First-principles data

CdZn2S2Te (Imm2), on the lattice of MgZn2S2Te by DFT-HSE06 → computed bandgap 1.60 eV
ScAlN2 (R3m), +3% [0001] uniaxial strain by PET-MAD-S 1.6 (machine-learned potential) → Tr(κL)/3 at room temperature 75.76 W m-1 K-1, lattice thermal conductivity perpendicular to the c axis at room temperature 89.10 W m-1 K-1, c-axis phonon thermal conductivity κph at room temperature 49.09 W m-1 K-1, Tr(κL)/3 at room temperature with zero isotopic mass variance 75.81 W m-1 K-1
CaPdGa2Sn (I4mm), at the lattice parameters of CaPdGa2Ge by DFT-r2SCAN → density of states within about 0.2 eV of the Fermi energy 0.305 states/eV per atom
HfPtSe3Te (P3m1) by HSE06+D3(BJ) → computed bandgap 0.00 eV
MgSiAsP (I212121) by DFT-PBEsol → computed bandgap 1.09 eV
FeCu3Si6N6 (P-31m) by DFT-PBEsol → mean atomic volume 18.8 Å³ per atom
Nb2TiSiC4 (P3m1) by PET-OMat-S (machine-learned potential) → C44 48.36 GPa, Poisson's ratio from the Hill-averaged bulk and shear moduli 0.350, isotropic aggregate VP 7.175 km/s, vt (polycrystal) 3.446 km/s, θD from the mean sound velocity 488.4 K
As2Se3 (R-3m), +3.6% biaxial strain in the (0001) plane by rev-vdW-DF2 → mean atomic volume 23.9 Å³ per atom [expt.: unstrained As2Se3 (P21/c): volume = 25.62 Å³/atom (diffraction)]
xenotime YPO4 (I41/amd) by DFT-PBEsol → computed bandgap 5.96 eV [expt.: optical gap = 8.55 eV (powder, 7 K, exciton peak in VUV luminescence excitation spectrum)]
Ca4AuCu (I422), +1% equibiaxial strain in (001) by DFT-r2SCAN → unit cell dimension a 7.303 Å, c lattice constant 6.618 Å, density 3.960 g/cm^3, mean nearest-neighbour (NN) spacing 3.148 Å, minimum first-shell distance around Cu 3.148 Å, maximum first-shell bond length around copper 3.309 Å
Fr4ZnAs2 (R-3m) by DFT-HSE06 → mean atomic volume 48.7 Å³ per atom
CsK4H5 (C2/m), -1.5% equibiaxial strain in (001) by DFT-r2SCAN → strain energy 1.028 meV per atom, half-trace of the in-plane stress tensor (compression negative) -0.458 GPa
AgBSe2 (I-42d) by r2SCAN+SOC (remark: doubtful: it includes the strain energy of another functional's geometry) → E_f -0.13 eV/atom
K2Ca2BiAs (P4mm) by DFT-PBEsol → bulk modulus B0 20 GPa
ZrNbW2Ge2 (P4mm) by DFT-HSE06 → density of states within about 0.2 eV of the Fermi energy 0.450 states/eV per atom
cotunnite HfO2 (Pnma), +2.4% biaxial strain in the (001) plane, other dimensions held by evGW0@r2SCAN → computed minimum direct band gap 4.988 eV [expt.: unstrained HfO2 (phase not stated): smallest direct gap = 5.9 eV]
HfV2Mn (Immm) by PET-OMat-S (machine-learned potential) → mean atomic volume 14.7 Å³ per atom
Ba2Sr3Pd (Immm), under biaxial strain of -2.4% in the (001) plane, other dimensions fixed by DFT-r2SCAN → mean nearest-neighbour (NN) spacing 3.442 Å, minimum first-shell distance around Ba 4.350 Å, maximum first-shell bond length around barium 4.777 Å
KNa2PO3S (Cm), -0.5% biaxial strain in the (001) plane by MACE-MPA-0 (machine-learned potential) → mean atomic volume 17.1 Å³ per atom
Pt3Au2 (P-3m1) by EAM (force field) → mean atomic volume 15.9 Å³ per atom
Hf2Zr2S3Se5 (P3m1) by HSE06+D3(BJ) → E_f -1.66 eV/atom
Ba2AlBiO6 (Fm-3m) by rMS-RPBEl → E_f -2.06 eV/atom
NiAs-type BaO (P63/mmc), +2% biaxial strain in the (10-10) plane by vdW-DF2 → strain energy 6.337 meV per atom, half-trace of the in-plane stress tensor (compression negative) 2.354 GPa
W2SiP (P4mm) by DFT-r2SCAN (remark: without LO-TO splitting) → maximum zone-center phonon frequency (no LO-TO splitting) 378 cm-1
Cd3In3P3SeS2 (Cm) by DFT-HSE06 → density 4.859 g/cm^3, mean nearest-neighbour (NN) spacing 2.550 Å, unit cell dimension a 7.253 Å, unit-cell edge length b 12.56 Å, c lattice constant 7.295 Å, angle between the a and c axes of the conventional cell 109.3 degrees
Rh5Ir (P4/mmm) by HSE12s+SOC → computed bandgap 0.00 eV
strontium aluminum niobate (Sr2AlNbO6) (Fm-3m), +1.6% uniaxial deformation along [110], cell otherwise fixed by DFT-PBEsol → lowest optical phonon frequency at Γ (imaginary shown as negative) -54.04 cm-1, average electronic part of the relative permittivity 4.640, n∞ (orientational average) 2.154
CuGaTeS (Cc) by DFT (LDA) → mh* (harmonic average over directions) 0.209 m0, Hill shear modulus 33.86 GPa, Young's modulus E in the Hill approximation 88.22 GPa, maximum zone-centre vibrational frequency of the computational cell 334.2 cm-1, Poisson's ratio from the Hill-averaged bulk and shear moduli 0.303, isotropic aggregate VP 4.628 km/s
FrAgCu2Se2 (C2/m) by r2SCAN+D3(BJ)-ATM → average electronic part of the relative permittivity 4.948, n∞ (orientational average) 2.224
HfRuNiAl (F-43m) by vdW-DF3-opt2 → mean atomic volume 14.5 Å³ per atom
TaNiSi (F-43m), +1% equibiaxial strain in (001) by HISS → lowest optical phonon frequency at Γ (imaginary shown as negative) 240.4 cm-1
Cd2Al2Se5 (P-3m1) by SevenNet-l3i5+D3(BJ) (machine-learned potential) → C44 14.35 GPa, Poisson's ratio from the Hill-averaged bulk and shear moduli 0.311